First-principles data

crystal  symmetry  system  method  remark  result  measured
ordered RuIn0.2Al0.8  P4/mmm  on the lattice of Fe5InAl4  PBEsol  -  density of states within about 0.2 eV of the Fermi level 0.744 states/eV per atom  -
V2FePt5  P-4m2  -  PBEsol  doubtful  formation energy -0.44 eV per atom  -
Mn3Ru4Zn  R-3m  -  r2SCAN  doubtful  lowest optical phonon at the zone centre (negative if imaginary) 122.1 cm⁻¹  -
NbCoAl  P-62m  -  SevenNet-l3i5 (machine-learned potential)  doubtful: it relaxed to a cell whose proportions differ from the given one's by over 8%  elastic constant C44 66.77 GPa; Poisson's ratio (Hill average) 0.419; longitudinal speed of sound in a polycrystal 5.838 km/s; transverse speed of sound in a polycrystal 2.183 km/s; elastic Debye temperature 303.3 K  -
Ta6GeSb  Pm-3  -  r2SCAN  -  formation energy -0.16 eV per atom  -
Rb3RhH6  Fm-3m  at 3 GPa  HSEsol  -  calculated smallest direct gap 4.699 eV; median energy of the optical transitions 8.888 eV  -
half-Heusler LiInSn  -  -  optB88-vdW  -  density of states within about 0.2 eV of the Fermi level 0.088 states/eV per atom; shear modulus (Hill average) 20.28 GPa; Young's modulus (Hill average) 50.16 GPa; elastic constant C11 51.79 GPa; elastic constant C12 21.74 GPa; elastic constant C44 24.79 GPa  -
TiAlO3  Pnma  +1.5% biaxial strain in the (001) plane  PBEsol  -  volume 9.1 Å³ per atom  -
ordered Co3Al0.5Ga0.5  P4/mmm  +0.75% biaxial strain in the (110) plane  rMS-RPBEl  -  density of states within about 0.2 eV of the Fermi level 0.717 states/eV per atom; spin polarisation near the Fermi level -52.10 %; largest spin moment on one atom 1.668 μB  -
V2Se3Te  R3m  -  rVV10  -  volume 22.2 Å³ per atom  -
LiPd2  Fd-3m  -  HSE06  -  calculated band gap 0.00 eV  -
ReNiSn  P-43m  at 15 GPa  PBEsol  -  volume 15.3 Å³ per atom  -
Mo7Ni  P2/m  -  PBEsol  -  lowest optical phonon at the zone centre (negative if imaginary) -79.18 cm⁻¹  -
Mn2CoPdNi2  P4/mmm  at 4 GPa  PBEsol+DMFT  -  largest lasting moment of a d shell in the paramagnet 3.703 μB; largest instantaneous moment of a d shell 3.829 μB  -
MoCo3  R-3m  -  PBEsol  -  volume 11.1 Å³ per atom  MoCo3 (P63/mmc): volume = 11.69 Å³/atom (diffraction)
RbCN  Pmmn  -  r2SCAN  -  electron effective mass 1.18 electron masses  -
MnPtGa2  P4/mmm  -  MS2  not the ground state  volume 13.9 Å³ per atom  -
MoRu6Co  Cmm2  -1.6% uniaxial strain along [010]  MACE-MPA-0 (machine-learned potential)  -  energy relative to the unstrained cell 5.590 meV/atom; uniaxial stress, positive in tension -8.140 GPa  -
Rb2CaMgSb2  I4mm  -  PET-MAD-S 1.6 (machine-learned potential)  -  shear modulus (Hill average) 12.57 GPa; Young's modulus (Hill average) 31.31 GPa; highest zone-centre vibration of the computed cell 253.1 cm⁻¹; energy relative to the P-4m2 order 6.332 meV/atom; Poisson's ratio (Hill average) 0.246; longitudinal speed of sound in a polycrystal 3.239 km/s  -
NbAu2  P6/mmm  -4.5% biaxial strain in the (11-20) plane, other dimensions held  PBEsol  -  density of states within about 0.2 eV of the Fermi level 0.290 states/eV per atom; energy relative to the unstrained cell 124.2 meV/atom; mean in-plane stress, positive in tension -29.99 GPa  -
YIrP  P-6m2  -  r2SCAN  -  elastic constant C13 98.95 GPa; elastic constant C33 148.3 GPa; elastic constant C44 53.05 GPa; Poisson's ratio (Hill average) 0.339; longitudinal speed of sound in a polycrystal 4.879 km/s; transverse speed of sound in a polycrystal 2.407 km/s  -
lead metastannate (PbSnO3)  R-3  -  PBEsol  -  volume 16.5 Å³ per atom  PbSnO3 (Fd-3m): volume = 15.39 Å³/atom (diffraction)
Y6In3O2  I4/mmm  +2.4% biaxial strain in the (001) plane, other dimensions held  PBEsol  -  density of states within about 0.4 eV of the Fermi level 0.548 states/eV per atom; energy relative to the unstrained cell 13.47 meV/atom; mean in-plane stress, positive in tension 3.611 GPa  -
Mn2CoAl  F-43m  -1.5% biaxial strain in the (110) plane  r2SCAN  -  largest spin moment on one atom 3.607 μB; energy relative to the unstrained cell 6.220 meV/atom; mean in-plane stress, positive in tension -5.157 GPa  -
Au  Fm-3m  -2.4% uniaxial strain along [110]  r2SCAN  -  calculated band gap 0.00 eV  unstrained Au (Fm-3m): band gap = 0 eV (a metal, no gap)
SrAu2ZnSn  C2  -  PET-OMat-S (machine-learned potential)  -  bulk modulus 56 GPa  -
manganic oxide (Mn2O3)  R-3  -  r2SCAN  -  magnetic moment 1.60 μB per atom  -
NaTlAs  C2/m  -  TM  -  density of states within about 0.2 eV of the Fermi level 0.357 states/eV per atom  -
La3CuPbS7  P6_3  -  HSE06  -  calculated band gap 1.83 eV  -
Ti2TaS2Se4  P3m1  -  r2SCAN+D3(BJ)  -  density of states within about 0.2 eV of the Fermi level 0.328 states/eV per atom  -
In3Ga4AlAs8  Pm  -  GW (G₀W₀@r2SCAN)  -  calculated smallest direct gap 0.759 eV; median energy of the optical transitions 4.508 eV  -
Ag3TlZrS4  P-43m  +1% biaxial strain in the (001) plane  HSE06  -  volume 28.3 Å³ per atom  -